First-principles data

formula & space group & system & method & theoretical energy gap [eV] & measured \\
\hline
Bi2Ga3Te6 & P-3m1 & - & r2SCAN+rVV10 & 0.46 & - \\
CuScTe$_2$ & P3m1, #156 & - & HSE06 & 0.83 & - \\
CGe$_3$La$_5$ & P6$_3$/mcm, #193 & - & r2SCAN+rVV10 & 0.00 & - \\
ClNZn$_2$ & Pna2$_1$, #33 & - & TASK & 3.46 & band gap = 3.21 eV \\
SrZn2As2 & P-3m1 & - & r2SCAN & 0.72 & - \\
P$_2$Sn$_2$Sr & R-3m, #166 & - & HSE06 & 0.10 & - \\
tellurite (tellurium dioxide) & - & - & HSE06 & 3.29 & optical gap = 3.7 eV (optical absorption) \\
BaNbO2N & P4mm & - & HSE06 & 2.55 & BaNbO2N (perovskite, Pm-3m): band gap = 1.7 eV \\
HgRbScSe$_3$ & Cmcm, #63 & - & HSE06 & 2.18 & - \\
AgMoNbO$_6$ & P2$_1$, #4 & - & PBE0 & 4.46 & - \\
Ba2H3I & P-3m1 & - & HSE06 & 3.13 & - \\
BaBrClO$_4$ & Cm, #8 & - & r2SCAN & 2.65 & - \\
SmSI-type hafnium nitride chloride & - & start: r²SCAN & GW (G₀W₀@r2SCAN) & 3.53 & band gap = 3.5 eV (β, indirect, approximate) \\
GaInSrTe$_4$ & I-4, #82 & - & HSE06 & 2.04 & - \\
LiMnAs & P4/nmm & - & r2SCAN & 0.76 & - \\
Na2BaFeH6 & F-43m & - & r2SCAN & 1.62 & - \\
hexagonal lanthanum oxysulfide & P-3m1, #164 & - & GW (G₀W₀@r2SCAN) & 4.68 & - \\
GaGeMo & Fdd2, #43 & - & r2SCAN & 0.00 & - \\
AsIn$_3$Te$_3$ & R3m, #160 & - & r2SCAN+rVV10 & 1.22 & - \\
Ba$_4$O$_{16}$Si$_3$Ti$_3$ & Pc, #7 & - & HSE06 & 5.53 & - \\
GeNiS & P2$_1$3, #198 & - & HSE06 & 0.25 & - \\
KNaTe & Pnma, #62 & - & G0W0 with spin-orbit coupling & 3.71 & - \\
SrTeO3 & P1 & - & r2SCAN & 4.18 & - \\
Br$_6$Cs$_2$GaSc & Fm-3m, #225 & - & HSE06 & 3.33 & - \\